Simulation summary

## SiO₂, (0001)-oriented film, with a thickness of about 7 Å
HSE06@PBE results
valence band maximum below the vacuum level: 9.9 eV

## Y3Sc2GaN6 (P2/m)
MACE-MPA-0+D3(BJ) (machine-learned potential) results
mean atomic volume: 13 Å³/atom

## CoSe (P4/nmm), 2D slab, N = 2 layers
PBE+D3(BJ) results
cleavage energy E_cl: 0.7 J/m2

## Janus SnSSe (P3m1), 2D slab, N = 2 layers
PBE+D3(BJ) results
cleavage energy E_cl: 0.4 J/m2

## (100) CoFe surface (Cmmm), slab thickness = 6.9 Å
WC results
mean density of states in a window of roughly ±0.2 eV centred on E_F: 1.077 states/eV per atom
spin polarization around the Fermi energy: -73.87 %
max. atomic spin moment m_s: 2.845 Bohr magnetons

## (010) monoclinic HfO₂ surface, slab thickness = 5.2 Å
HSE03 results
electron affinity: 1.9 eV
experiment: HfO2 (phase not stated): electron affinity = 2.5 eV

## alpha-Bi2Pd (C2/m)
DFT (PBE) results
a-axis length: 12.94 Å
cell length b: 4.342 Å
cell parameter along the c axis: 5.735 Å
density: 11.09 g/cm³
mean NN distance: 2.885 Å
β (conventional cell): 102.8 deg
experiment: a = 12.75, b = 4.29, c = 5.67 Å (single crystal, single-crystal X-ray films, on the paper's own axes), density = 11.65 g/cm³ (α, X-ray density)

## LaYNb₂O₈ (C2)
DFT (PBEsol) results
remark: doubtful
electron effective mass: 1.26 mₑ

## HfSTe, sheet, under +2.4% of biaxial strain in its plane
DFT (PBEsol) results
work function Φ: 4.7 eV

## GaAl₂Sb₃, (112̄0)-oriented film, ≈9-Å-thick layer, film plane {110} in the underlying cubic frame, outermost Sb exchanged for Bi
HSE06@PBE results
calculated E_gap: 1.0 eV

## BiPd (P6₃/mmc)
DFT (r2SCAN) results
mean density of states in a window of roughly ±0.4 eV centred on E_F: 0.456 states/eV per atom

## CuAl₄ (Immm), neutral V_Cu, 35-atom host supercell, Al-rich regime
DFT (r2SCAN) results
remark: doubtful: it includes the strain energy of another functional's geometry
formation energy: 0.8 eV